Al7InP3As2Sb3 in Pm by DFT (r2SCAN) -> hole conductivity effective mass (directional harmonic mean) 0.251 m_0, E_mix (ref. In8P3As2Sb3 and Al8P3As2Sb3, both Pm) 13.38 meV/atom
half-Heusler GdPtBi by DFT (r2SCAN) -> net magnetization 2.34 Bohr magnetons per atom; vs measured: saturation moment per atom 2.167 μB (single crystal, in a saturating field, 1.4 K, high-field magnetisation)